Computed values

HfSiC2 (P3m1), +1.6% biaxial strain in the (0001) plane, other dimensions held by revPBE -> mean electron mass 0.38 electron masses
rhombohedral KNbO3 (#160), under biaxial strain of -2.25% in the (0001) plane, other dimensions fixed by RPBE -> mean electron mass 0.96 electron masses
hexagonal diamond Si, under 8 GPa pressure by rSCAN -> mean electron mass 0.26 electron masses [observed: Si (phase not stated) at ambient pressure: electron mass 0.19 m_e (smallest effective mass)]
ZnSiN2 (#160), under biaxial strain of -0.75% in the (0001) plane by r2SCAN+D4 -> mean electron mass 0.26 electron masses
InAl2As2Sb (#119), cell parameters taken from GaAl2As2Sb by PBE -> mean electron mass 0.10 electron masses
zinc-blende CdTe, under biaxial strain of -1.5% in the (110) plane, other dimensions fixed by r2SCAN+D4 -> mean electron mass 0.10 electron masses [observed: unstrained CdTe (F-43m): electron mass 0.11 m_e (298 K)]
wurtzite AlN, under biaxial strain of +2% in the (0001) plane by LDA -> mean electron mass 0.32 electron masses
ScCuS2 (#156) by rev-vdW-DF2 -> mean electron mass 0.74 electron masses
rock-salt BaSe (#225) by TASK -> mean electron mass 0.41 electron masses
half-Heusler TiNiGe, under 6 GPa pressure by AM05 -> mean electron mass 0.90 electron masses
Ba2BeN2 (#139) by PBE+D4 (remark: doubtful) -> mean electron mass 0.47 electron masses
HInO2 (#31) by r2SCAN+rVV10 -> mean electron mass 0.26 electron masses
In2AlP2As (#119) by LAK -> mean electron mass 0.15 electron masses
ZnO (#216), +2.4% strain along the [110] axis, no transverse cell relaxation by PBE+D3(BJ) -> mean electron mass 0.12 electron masses [observed: unstrained ZnO (P63mc): electron mass 0.24 m_e (298 K)]
2H-CuGaO2 (#194) by LDA -> mean electron mass 0.50 electron masses
hexagonal Na3Sb (P63/mmc), -1% biaxial strain in the (0001) plane by PBEsol -> mean electron mass 0.07 electron masses
ScCl3 (#221) by r2SCAN (remark: doubtful) -> mean electron mass 0.84 electron masses
CdZnSSe (#160) by MS2 -> mean electron mass 0.13 electron masses
rock-salt SrSe (Fm-3m), -0.8% uniaxial strain along [110] by PBE (remark: doubtful) -> mean electron mass 0.38 electron masses
half-Heusler TiCoSb (#216) by PBEsol -> mean electron mass 2.03 electron masses
KZnSb (#187) by AM05 -> mean electron mass 0.05 electron masses
YGaN2 (P3m1), -1% biaxial strain in the (0001) plane by PBE -> mean electron mass 0.14 electron masses
HfSiS4 (#141) by r2SCAN -> mean electron mass 0.37 electron masses
Cu3AlIn2O6 (#12) by PBEsol -> mean electron mass 0.53 electron masses
2H-SnS2, under biaxial strain of +0.75% in the (0001) plane by PBE+D3(BJ) -> mean electron mass 0.38 electron masses
Bi2O2Se (#139) by r2SCAN -> mean electron mass 0.19 electron masses [observed: electron mass 0.17 m_e (tetragonal anti-ThCr2Si2 type, single crystal, in the basal plane, Shubnikov-de Haas)]
Ga2AlAs3 (I-4m2), +2.25% uniaxial strain along [100] by PBEsol -> mean electron mass 0.05 electron masses
B1 SrS, ε_[001] = +0.5%, uniaxial by PW91 (remark: doubtful) -> mean electron mass 0.41 electron masses
ordered In0.5Al0.5N (#166) by r2SCAN -> mean electron mass 0.20 electron masses
GaBNP (#156), under biaxial strain of -1.5% in the (0001) plane by PBE -> mean electron mass 0.24 electron masses
CdPbSe2 (#115) by WC -> mean electron mass 0.29 electron masses
ordered Ga0.5Al0.5N (#160), under biaxial strain of +1.6% in the (0001) plane by PBE -> mean electron mass 0.21 electron masses